MnZnS2 (P3m1), spins alternating (10-10) planes by HSE06 => total magnetic moment per atom 0.00 Bohr magnetons per atom
trigonal Mg3HfCo8 (P3m1, no. 156) by r2SCAN => total magnetic moment per atom 0.95 Bohr magnetons per atom
C36H22Br3N10 (P-1), at 0.5 GPa by r²SCAN+D4 => total magnetic moment per atom 0.01 Bohr magnetons per atom
tetragonal ThCr2Ge2 (I4/mmm, no. 139), external pressure of 2.5 GPa by r2SCAN => total magnetic moment per atom 0.00 Bohr magnetons per atom
rhombohedral CrGaB2O6 (R-3, no. 148), uud state by TASK => total magnetic moment per atom 0.10 Bohr magnetons per atom
tetragonal IrSi4O10 (P4/ncc, no. 130), at the lattice parameters of CoSi4O10 by rVV10 => total magnetic moment per atom 0.20 Bohr magnetons per atom
cubic FeTi2S4 (Fd-3m, no. 227), external pressure of 6 GPa by PBEsol => total magnetic moment per atom 0.00 Bohr magnetons per atom
tetragonal TiVO4 (I4_1md, no. 109), under uniaxial strain of -1% in the [100] direction by PBEsol => total magnetic moment per atom 0.17 Bohr magnetons per atom
monoclinic MnRhCl6 (C2, no. 5), 120-degree spiral spin configuration by rev-vdW-DF2 => total magnetic moment per atom 0.00 Bohr magnetons per atom
tetragonal Ti8Fe6IrRh (I4/mmm, no. 139) by r2SCAN (remark: doubtful) => total magnetic moment per atom 0.12 Bohr magnetons per atom
cubic TaTi2 (Fd-3m, no. 227) by r²SCAN+SOC => total magnetic moment per atom 0.65 Bohr magnetons per atom
cubic Mo4GaTe4Se4 (F-43m, no. 216), biaxially strained by +1.5% in the (001) plane, cell otherwise fixed by HSE06 => total magnetic moment per atom 0.08 Bohr magnetons per atom
orthorhombic Fe5In (Cmmm, no. 65) by PBEsol => total magnetic moment per atom 1.94 Bohr magnetons per atom
Ce2HfN2S2 (I4/mmm) by PBEsol => total magnetic moment per atom 0.28 Bohr magnetons per atom
hexagonal Y3FeInS7 (P6_3, no. 173), at the lattice parameters of La3FeInS7 by PBEsol => total magnetic moment per atom 0.33 Bohr magnetons per atom
tetragonal MnNi3 (I4/mmm, no. 139) by PBEsol => total magnetic moment per atom 1.10 Bohr magnetons per atom [observed: MnNi3 (Cu3Au type, Pm-3m): saturation moment per atom = 1.1 μB (0 K, ordered state)]
CaFeIrGe2 (I-4m2), -0.75% biaxial strain in the (100) plane by PBEsol => total magnetic moment per atom 0.16 Bohr magnetons per atom
monoclinic BaV3O8 (C2/m, no. 12), biaxially strained by +2% in the (001) plane, cell otherwise fixed by r2SCAN => total magnetic moment per atom 0.08 Bohr magnetons per atom
Ca2FeBiO6 (C2/m) by HSE12 (remark: not the ground state) => total magnetic moment per atom 0.50 Bohr magnetons per atom
rhombohedral MgLa2CoO6 (R-3, no. 148), under uniaxial strain of -0.8% in the [0001] direction by SOGGA11 => total magnetic moment per atom 0.10 Bohr magnetons per atom
cubic CoV (Pm-3m, no. 221), under uniaxial strain of +1% in the [110] direction by OFR2 => total magnetic moment per atom 0.98 Bohr magnetons per atom
Fe2AlB2 MAB phase, under +1.8% shear between [100] and [001] by r2SCAN => total magnetic moment per atom 0.60 Bohr magnetons per atom [observed: unstrained Fe2AlB2 (orthorhombic Fe2AlB2 type, Cmmm): saturation moment per atom = 0.5 μB (powder, SQUID magnetometry)]
trigonal Rb2ReF6 (P-3m1, no. 164) by PBEsol => total magnetic moment per atom 0.33 Bohr magnetons per atom
Mn2GaAl (P4/mmm) by PBEsol => total magnetic moment per atom 0.91 Bohr magnetons per atom